Computed values

PBE0@PBE predicts that a two-dimensional crystal of monoclinic ordered HfS₁.₅Se₀.₅ [Cm, no. 8] (3 monolayers) has an ionization energy of 6.87 eV.
LDA predicts that a two-dimensional crystal of monoclinic ordered W₀.₅Mo₀.₅SSe [Cm, no. 8] (thickness 1 layer) (remark: doubtful) has an electron affinity of 3.87 eV.
PBE predicts that a Ga atom occupying a Zn lattice site (GaZn) (site 2 of 5) in rhombohedral Cd₂STe₆Zn₅ [R3m, no. 160] (x_Ga = 6.67%) has a lattice constant a of 4.402 Å, a lattice constant c of 75.50 Å, a mean distance from the doped site to its 4 nearest neighbours of 2.791 Å and a change in volume per atom of 0.761 %.
PBEsol gives Sr substituting for Ca in CaPt5 [P6/mmm] (1 in 6) (remark: doubtful) a substitution energy of -0.01 eV.
PBE+D3(BJ) gives a sheet of Hf3ZrS4Se4 [Pm] (1 layer) an ionization energy of 5.76 eV.
SevenNet-0 (machine-learned potential) predicts that orthorhombic HgSeSn₃Te₃ [Amm2, no. 38] has an energy of formation of -0.29 eV/atom.
r2SCAN+rVV10 predicts that the tetragonal Sb₂SnZn (110) surface [I4̄2d, no. 122] (6.7 Å thick) has a calculated band gap of 0.00 eV. Experimentally, bulk Sb2SnZn (chalcopyrite, I-42d) has a band gap of 0.4 eV (298 K).
RPBE predicts that monoclinic NiPt₃Si₄ [Pm, no. 6] has a density of states within about 0.4 eV of the Fermi level of 0.266 states/eV per atom.
r2SCAN0 gives the polar orthorhombic O₂Zr (100) surface (10.5 Å thick) a calculated band gap of 6.14 eV. When bulk O2Zr (monoclinic, P21/c) is measured, the band gap is 5.83 eV (direct).
MACE-MPA-0+D3(BJ) (machine-learned potential) gives trigonal O₉Sr₃Ti₂Zr [P3̄m1, no. 164] an energy of formation of -3.40 eV/atom.
HSE06 predicts that a sheet of GeSb2Te4 [R3m] (1 layer) (remark: doubtful) has an electron affinity of 4.81 eV.
PBE gives the cubic Co (001) surface [Fm3̄m, no. 225] (3.5 Å thick) a work function of 4.58 eV. When Co (fcc, Fm-3m) is measured, the work function is 5 eV.
PBE predicts that fcc Ru has a volume of 14.0 Å³/atom. In experiments on Ru (P63/mmc), the volume is 13.55 Å³/atom (diffraction).
PBE+D3(BJ) gives a (11-20) film of GaAlPSb (about 8 Å thick (on the ordered crystal's own axes), with Bi for the outermost Sb) an electron affinity of 3.69 eV.
PBE gives Al4PAsSb2 [R3m] a lattice constant a of 4.190 Å and a lattice constant c of 41.13 Å.
PBEsol predicts that monoclinic O₄SnTi [P2₁/c, no. 14] has an energy of formation of -2.32 eV/atom.